Computed values

When a neutral P vacancy (site 3 of 8) in In3GaP4 in R3m (48-atom cell) is calculated with r²SCAN, the largest spin moment on one atom is 0.111 μB.
When the (100) surface of Cu2MnSiS4 in I-42m (13.2 Å film) is calculated with HISS, the largest spin moment on one atom is 4.410 μB.
We ran r²SCAN on N substituting for O (site 2 of 6) in TaNbO5 in C2 (10% N) (remark: doubtful) and found that its largest spin moment on one atom is 0.553 μB.
When the AcCuTeO$_{6}$ (11$\bar{2}$0) surface in P312 (t$_{film}$ = 7.8 Å) is calculated with GGA-PBEsol, the largest spin moment on one atom is 0.229 μB.
When a (010) slab of manganese zirconium tungsten oxide (Mn$_{2}$ZrWO$_{8}$) in Cmmm (t$_{film}$ = 7.0 Å) is calculated with r2SCAN+rVV10 (remark: not the ground state), the largest spin moment on one atom is 3.441 μB.
We ran LDA on the (010) surface of cotunnite-type MnF2 in Pnma (10.5 Å film) (remark: not the ground state) and found that its largest spin moment on one atom is 4.461 μB.
When the U-Pt compound UPt in Cmcm is calculated with BEEF-vdW (remark: doubtful: this method may have relaxed the cell to another structure than the given one), the largest spin moment on one atom is 1.222 μB.
We ran r2SCAN-L on Ba3CaFe2O9 in P-3m1 and found that its largest spin moment on one atom is 2.229 μB.
When manganese zinc titanium oxide (MnZnTi2O6) in R3, rhombohedral is calculated with BLYP, the largest spin moment on one atom is 4.306 μB.
We ran LDA+SOC on α-NiMoO4 in C2/m and found that its largest spin moment on one atom is 1.473 μB and its largest orbital moment on one atom, in size is 0.173 μB. When it is measured, the ordered moment is 1.62 μB (for Ni, 1.5 K, neutron powder diffraction).
We ran r²SCAN on calcium cobalt oxide (Ca$_{5}$CoO$_{6}$) in C2/m and found that its largest spin moment on one atom is 2.667 μB.
We ran r²SCAN on CuMoO4-III in P-1 (remark: not the ground state) and found that its largest spin moment on one atom is 0.686 μB.
When the (010) surface of La2MnNiO6 in P21/c (8.1 Å film) is calculated with r²SCAN, the largest spin moment on one atom is 2.737 μB.
When NiBiF5 in C2/c is calculated with vdW-DF2 (remark: not the ground state), the largest spin moment on one atom is 1.700 μB.
When a (100) slab of cesium ruthenium oxide (Cs$_{4}$RuO$_{4}$) in I4/m (t$_{film}$ = 8.5 Å) is calculated with GGA-PBEsol (remark: not the ground state), the largest spin moment on one atom is 1.011 μB.
We ran HSE06 on a (100) slab of rubidium nickel bromide (Rb$_{2}$NiBr$_{5}$) in I4mm (t$_{film}$ = 7.4 Å) and found that its largest spin moment on one atom is 1.133 μB.